At the GGA-PBE level, rhombohedral ordered HgSe0.25Te0.75 (R3m, rhombohedral) (-0.5% uniaxial strain along [0001]) shows an atomic volume of 35.4 Å3/atom.
According to SevenNet-l3i5+D3(BJ) (machine-learned potential), monoclinic ZrPtP2F2 (Pm, monoclinic) (remark: doubtful: it relaxed to a cell whose proportions differ from the given one's by over 8%) has an atomic volume of 17.0 Å3/atom.
At the GGA-PBE level, CdTe shows an atomic volume of 36.3 Å3/atom. Experimentally, CdTe (F-43m) has a volume of 34.01 Å³/atom (diffraction).
According to GGA-PBE, Sr2Hg4CdAl (R-3m) has an atomic volume of 26.7 Å3/atom.
According to GGA-PBEsol, B20 FeSi has an atomic volume of 10.7 Å3/atom.
According to LDA, LiSbSe2 (Cm) (-3% biaxial strain in the (001) plane) has an atomic volume of 21.3 Å3/atom.
According to GGA-PBEsol, trigonal FeNiSbBr (P3m1, trigonal) has an atomic volume of 17.3 Å3/atom.
According to GGA-PBEsol, AgSi3 (P-6m2) has an atomic volume of 15.1 Å3/atom.
According to PBE+D3(BJ), trigonal CuBi2LaSe5 (P3m1, trigonal) has an atomic volume of 26.9 Å3/atom.
According to rigid-ion Morse (force field), tetragonal Sr2TiSnO6 (P4/mmm, tetragonal) (at 4 GPa) has an atomic volume of 12.5 Å3/atom.
According to PBE+D3(BJ), Ga2NP (P3m1) (at 10 GPa) has an atomic volume of 14.6 Å3/atom.
At the r²SCAN level, orthorhombic ordered Sn0.4Si0.1Ge0.5 (Imm2, orthorhombic) (+3% uniaxial strain along [010]) shows an atomic volume of 27.7 Å3/atom.
At the GGA-PBEsol level, orthorhombic Ag2GeO3 (Cmc2_1, orthorhombic) shows an atomic volume of 14.0 Å3/atom.
At the PET-OMAD-S (machine-learned potential) level, Si7Ge3Sn4 (R3m) (at 1.5 GPa) shows an atomic volume of 23.7 Å3/atom.
According to GGA-PBEsol, triclinic LuAgV4O12 (P-1, triclinic) has an atomic volume of 14.6 Å3/atom.
According to CHGNet 0.3.0 (machine-learned potential), cubic ordered ZnSe0.75S0.25 (Pm-3m, cubic) has an atomic volume of 18.5 Å3/atom.
At the MACE-MPA-0 (machine-learned potential) level, tetragonal SrPbRu2O6 (I-42m, tetragonal) shows an atomic volume of 12.7 Å3/atom.
At the GGA-PBE level, NaY2ScS4 (C2/m) (+3% uniaxial strain along [010]) shows an atomic volume of 20.8 Å3/atom.
According to PET-OMat-S (machine-learned potential), MgMnO3 (R-3) has an atomic volume of 10.1 Å3/atom.
At the GGA-PBE level, SiGe (Cm) shows an atomic volume of 23.0 Å3/atom.
At the PET-OMat-S (machine-learned potential) level, tetragonal ordered MgSn0.5Si0.5N2 (I-4, tetragonal) (-0.75% biaxial strain in the (100) plane) shows an atomic volume of 12.4 Å3/atom.
According to MS2, hexagonal NbTiN2 (P-6m2, hexagonal) has an atomic volume of 10.3 Å3/atom.
At the GGA-PBE level, monoclinic GeSiN2O (Cm, monoclinic) shows an atomic volume of 13.1 Å3/atom.
At the GGA-PBEsol level, GaIn3N4 (P-43m) shows an atomic volume of 14.4 Å3/atom.